HSE06 predicts that SiGe8C in R3m has a mean atomic volume of 20.4 Å³/atom.
HSE06 predicts that strontium disulfide in C2/c has a mean atomic volume of 25.7 Å³/atom.
LDA predicts that MgZr2O5 in Cmcm has a mean atomic volume of 13.1 Å³/atom.
HSE06 gives Na2HgF5 in P4/mmm a mean atomic volume of 18.2 Å³/atom.
N12 predicts that Sr3Ca3Pt3Ag2Au in C2 (+2.4% biaxial strain in the (100) plane) has a mean atomic volume of 26.8 Å³/atom.
PET-OMat-S (machine-learned potential) predicts that Pb3SnSeTe3 in P4/mmm has a mean atomic volume of 33.5 Å³/atom.
MACE-MPA-0 (machine-learned potential) gives CdZn3SSe3 in P3m1 a mean atomic volume of 24.3 Å³/atom.
r2SCAN gives K2CaIBr3 in Cm a mean atomic volume of 35.2 Å³/atom.
rVV10 gives Hf2SnS4Te2 in Cm a mean atomic volume of 27.9 Å³/atom.
GFN1-xTB (tight binding) gives B2PAs in P-4m2 a mean atomic volume of 12.5 Å³/atom.
SevenNet-l3i5 (machine-learned potential) gives AgCu2SbTe4 in I-42m a mean atomic volume of 30.4 Å³/atom.
PBEsol gives Hf4CN in Cmmm a mean atomic volume of 15.5 Å³/atom.
r2SCAN predicts that Ba4P2S in Cmce has a mean atomic volume of 38.7 Å³/atom.
r2SCAN predicts that TiGeO4 in I-4m2 has a mean atomic volume of 11.0 Å³/atom.
PET-OMAD-S (machine-learned potential) gives YVN2 in R-3m a mean atomic volume of 10.8 Å³/atom.
SCAN+rVV10 gives PdBi2 in Pa-3 a mean atomic volume of 25.1 Å³/atom. In the lab, PdBi2 (I4/mmm) shows a volume of 24.46 Å³/atom (diffraction).